DFT results

compound & space group & system & theory & remark & result & experiment \\
\hline
AgCuMgSiTe4 & I-4 & constrained to the AgCuCdSiTe4 lattice & DFT-PBEsol & without LO-TO splitting & ω_max(Γ) 346 1/cm & - \\
WCo2 & Fd-3m & - & DFT-PBEsol & - & lowest q = 0 optical phonon frequency ν_opt (minus sign if imaginary) -78.59 1/cm & - \\
AgAlSiTe4 & I-4 & - & DFT-PBEsol & - & Debye characteristic temperature from elastic data 202.1 K & - \\
Pt2Se2ClF3 & P1 & - & rVV10 & - & G_VRH 14.51 GPa; Young's modulus E in the Hill approximation 36.99 GPa; Hill-averaged Poisson ratio 0.275 & - \\
pyrite-type ZnSe2 & - & - & DFT-HSE06 & - & calculated bandgap energy 1.68 eV & - \\
ScIn3N4 & P-43m & - & DFT-PBEsol & - & lowest q = 0 optical phonon frequency ν_opt (minus sign if imaginary) 113.5 1/cm & - \\
BaPtCu4 & P-6m2 & - & DFT-r2SCAN & - & E_form -0.18 eV per atom & - \\
In & Cmcm & - & SG4 & doubtful & average v_F 13.88 10⁵ m/s & - \\
B2Al4P5As & P3m1 & under biaxial strain of -0.75% in the (0001) plane & DFT-r2SCAN & - & lowest q = 0 optical phonon frequency ν_opt (minus sign if imaginary) 61.79 1/cm & - \\
CuC2N2Se2 & P-1 & - & DFT-PBEsol & - & largest atomic spin magnetic moment 0.399 μ_B & - \\
Ba2As & I4/mmm & - & DFT-r2SCAN & - & atomic volume 38.0 A^3/atom & volume = 38.07 Å³/atom (diffraction) \\
AgIn2GaF6 & P-3m1 & - & DFT-r2SCAN & - & effective mass of electrons 0.59 m_e & - \\